First-principles data

Nb5Te4 (I4/m, tetragonal)
functional: WC
density of states N(E) averaged over approximately E_F ± 0.2 eV: 0.615 states/eV per atom

Gd2Mn2O7 (C2/m, monoclinic), ε_[100] = -2.4%, uniaxial
functional: GGA-PBEsol
longest Gd–X distance (X = first-shell neighbor): 2.312 Å
mean lateral strain ε_lat: 1.254 %

ordered AgSnSi0.5Ge0.5Se4 (C2, monoclinic)
functional: vdW-DF2
density of states N(E) averaged over approximately E_F ± 0.4 eV: 0.364 states/eV per atom

AgSeO3 (P21/m, monoclinic)
functional: HSEsol
theoretical electronic band gap: 1.83 eV

Na2FeC5N6H4O3 (Pnnm, orthorhombic), under biaxial strain of -1% in the (001) plane
functional: r²SCAN
remark: doubtful
harmonic mean of the directional hole effective masses: 5.734 m_e

rutile SnO2 (P42/mnm)
functional: MACE-MPA-0 (machine-learned potential)
average volume per atom: 12.5 Å^3/atom
observed: volume = 11.92 Å³/atom (diffraction)

CdGd3O (R-3m)
functional: GGA-PBEsol
theoretical electronic band gap: 0.00 eV

RuNi3Pt2 (P3m1, trigonal), with the lattice vectors of RuNi3Cu2
functional: r²SCAN
magnetic moment per atom: 0.33 μB/atom

Pt2ZnSi2 (C2/m, monoclinic)
functional: vdW-DF2
θ_D^el: 261.6 K

ordered PbCd0.5Zn0.5Se2 (Pm, monoclinic)
functional: PET-OMat-S (machine-learned potential)
average volume per atom: 32.6 Å^3/atom

Fe4RhGa5 (P4/mmm, tetragonal)
functional: DFT-LDA
magnetic moment per atom: 0.21 μB/atom

Au2Al3 (P-3m1, trigonal)
functional: HSE
theoretical electronic band gap: 0.00 eV

ordered Rb1.5Cs0.5AgBi (Pm, monoclinic)
functional: rMS-RPBEl
remark: doubtful
harmonic mean of the directional hole effective masses: 2.196 m_e

Sr2MgO2I2 (C2/m, monoclinic), (001) plane strained biaxially by +2%, remaining dimensions unchanged
functional: HSE
theoretical electronic band gap: 4.38 eV

SrZnOTe (P63mc, hexagonal)
functional: DFT-LDA
theoretical electronic band gap: 1.70 eV

Y3PSb2 (P-3m1), +0.75% biaxial strain in the (0001) plane
functional: rev-vdW-DF2
density of states N(E) averaged over approximately E_F ± 0.2 eV: 0.164 states/eV per atom

Ta2CoIrSi2 (P-4m2, tetragonal)
functional: HSE
calculated density: 11.74 g/cm³
average nearest-neighbor distance: 2.466 Å
a-axis length: 4.045 Å
unit cell dimension c: 11.57 Å
average Ta-site bond length (first coordination sphere): 2.698 Å

Hg3Zn3S4Se2 (P3m1, trigonal), ε_[11-20] = -1.5%, uniaxial
functional: HSE
theoretical smallest direct gap: 0.681 eV
elastic strain energy: 1.058 meV/atom
σ (uniaxial, tension positive): -0.905 GPa

ordered InTeCl0.5Br0.5 (Cm, monoclinic)
functional: rVV10
bulk modulus B_0: 17 GPa

Sr2WAgO6 (C2/m, monoclinic)
functional: r²SCAN
theoretical electronic band gap: 0.00 eV

Sc2GaF9 (P-3m1), -3.6% uniaxial strain along [0001], other dimensions held
functional: GLLB-SC
theoretical smallest direct gap: 11.60 eV

KSeO4 (P-1, triclinic)
functional: GGA-PBEsol
bulk modulus B_0: 17 GPa

NaLiRaSnTe4 (I-4, tetragonal)
functional: HSE
theoretical smallest direct gap: 1.710 eV
median optical excitation energy: 5.225 eV

CaZrSeO6 (P312, trigonal), under biaxial strain of -1.6% in the (11-20) plane
functional: r²SCAN
average volume per atom: 12.7 Å^3/atom